{"formula": "Zn5AgSi", "sg": "P4/mmm", "xc": "HISS", "calculated Eg [eV]": 0.00}
{"formula": "cubic aluminum phosphide", "case": "+0.5% isotropic strain within the (110) plane", "xc": "hybrid DFT (HSE06)", "calculated Eg [eV]": 2.29, "observed": "unstrained AlP (F-43m): band gap = 2.45 eV (300 K, indirect absorption edge)"}
{"formula": "InAlWO6", "sg": "P-31c", "xc": "r2SCAN+D3(BJ)", "calculated Eg [eV]": 3.08}
{"formula": "SrInO6I", "sg": "P312", "xc": "r2SCAN+D3(BJ)-ATM", "calculated Eg [eV]": 2.98}
{"formula": "La2SSeH2", "sg": "P-3m1", "xc": "HSE12", "calculated Eg [eV]": 3.21}
{"formula": "ordered Sc0.5Ga0.125Al0.375N", "sg": "R3m", "case": "lattice fixed to that of Sc4InAl3N8", "xc": "hybrid DFT (HSE06)", "calculated Eg [eV]": 1.32}
{"formula": "SnS2", "sg": "I-42d", "xc": "DFT-PBEsol", "calculated Eg [eV]": 1.74, "observed": "SnS2 (P-3m1): band gap = 2.2 eV (298 K, direct)"}
{"formula": "Ga5AlP4Sb2", "sg": "Pmm2", "xc": "N12", "calculated Eg [eV]": 0.52}
{"formula": "Al2O3", "sg": "Pnma", "xc": "hybrid DFT (HSE06)", "remark": "doubtful: the cells may differ in a second way, such as a distortion that only some of them made, so their differences needn't come from the stated change", "calculated Eg [eV]": 5.25, "observed": "Al2O3 (phase not stated): band gap = 8.8 eV (approximate)"}
{"formula": "Na3Li3TePo2", "sg": "Imm2", "case": "+0.75% uniaxial deformation along [001]", "xc": "SCAN", "calculated Eg [eV]": 2.29}
{"formula": "ordered Ga0.25Al0.75N", "sg": "P3m1", "case": "+2.4% uniaxial deformation along [0001]", "xc": "WC", "calculated Eg [eV]": 3.06, "observed": "Ga0.25Al0.75N (alloy, wurtzite, P63mc): band gap = 5.25 eV (film, 300 K, deep-UV photoluminescence)"}
{"formula": "RbAgF2", "sg": "R-3m", "xc": "HSEsol", "calculated Eg [eV]": 4.19}